Simulation summary

Ga2SiS (space group #115) by HSE06 with spin-orbit coupling => minimum direct gap minus fundamental gap from HSE06 with spin-orbit coupling 0.06 eV, decrease in the HSE06 bandgap on including SOC 0.01 eV
Y-Zr-Ru compound YZrRu2 (space group #123) by r2SCAN meta-GGA => bulk modulus B0 153 GPa
Co5Pt4 (space group I4/mmm), (211) surface by r2SCAN meta-GGA => surface energy 2.11 J/m2
zirconium vanadium carbide Zr2V2C3 (space group #12) by DFT (PBEsol) => G-modulus 133 GPa, modulus of elasticity 330 GPa
Zr-Rh-Ga compound Zr6Rh7Ga16 (space group #225) by r2SCAN meta-GGA => V/N 16.1 Å³ per atom
alpha-GeSe (space group Pnma) by r²SCAN+rVV10 => V/N 23.6 Å³ per atom [measured: volume 22.57 Å³/atom (diffraction)]
sodium tin selenide Na2SnSe3 (space group #9), (1 1 1) facet by r²SCAN+rVV10 => surface energy 0.39 J/m2
indium bismuth sulfide In2BiS (space group #141) by r²SCAN+rVV10 => net magnetic moment μ 0.00 μ_B/atom
hexagonal tungsten disilicide (space group #180) by r²SCAN+rVV10 => net magnetic moment μ 0.00 μ_B/atom
barium iron phosphide Ba15FeP48 (space group #1) by r²SCANh => E_form -0.77 eV per atom
barium bismuth antimonide BaBiSb (space group #11) by r²SCAN+rVV10 => mass density 7.14 g/cm^3, decomposition energy ΔEd (compound minus competing phases) -5 meV/atom, cohesive energy Ec 3.39 eV per atom, DOS at the Fermi level 0.12 per eV per atom
indium tungsten oxide In6WO12 (space group #148) by r2SCAN meta-GGA => mass density 7.55 g/cm^3, decomposition energy ΔEd (compound minus competing phases) 7 meV/atom, cohesive energy Ec 4.91 eV per atom
barium iron silicide BaFe2Si2 (space group #139) by r2SCAN meta-GGA => V/N 20.3 Å³ per atom
CaSb4Te7 (space group #164) by HSE06 hybrid DFT => calculated band-gap energy 0.46 eV
Cd3Te2S (space group #9) by r²SCAN+rVV10 => mass density 5.57 g/cm^3, decomposition energy ΔEd (compound minus competing phases) 18 meV/atom, cohesive energy Ec 2.60 eV per atom
melilite-type Sr2ZnGe2O7 by DD-r²SCANH with spin-orbit coupling => DD-r2SCANH minimum direct gap minus fundamental gap 0.00 eV
1T-nickel ditelluride (space group #164), (0001) facet, spin-paired calculation by optB86b-vdW => surface energy 0.37 J/m2
CuSi15B8P8 (space group #5), (1 0 0) facet by r2SCAN meta-GGA => electron work function 4.91 eV
thallium manganese fluoride Tl2Mn3F8 (space group #65), (0 1 0) facet by r²SCAN+U => surface energy 0.42 J/m2
Hf3Ni4Ge2Si2 (space group #71) by r2SCAN meta-GGA => bulk modulus B0 181 GPa
scandium rhenium oxide Sc3ReO (space group #63) by r2SCAN meta-GGA (remark: the magnetic order is undecided) => net magnetic moment μ 0.04 μ_B/atom
In-Bi compound In2Bi (space group #194), (0001) facet by DFT (PBEsol) => electron work function 4.02 eV
scandium gold germanide ScAuGe (space group #186), (0001) facet by r²SCAN+rVV10 => surface energy 1.54 J/m2
PZT 50/50 (Pb2ZrTiO6) (space group #107), O vacancy by the study of a defect in HSE06 (with r²SCAN's lattice and size correction) => energy distance from the anion vacancy's deepest charge transition level to the closer band edge with the HSE06 hybrid functional 0.52 eV, donor level below the CBM (HSE06) 0.52 eV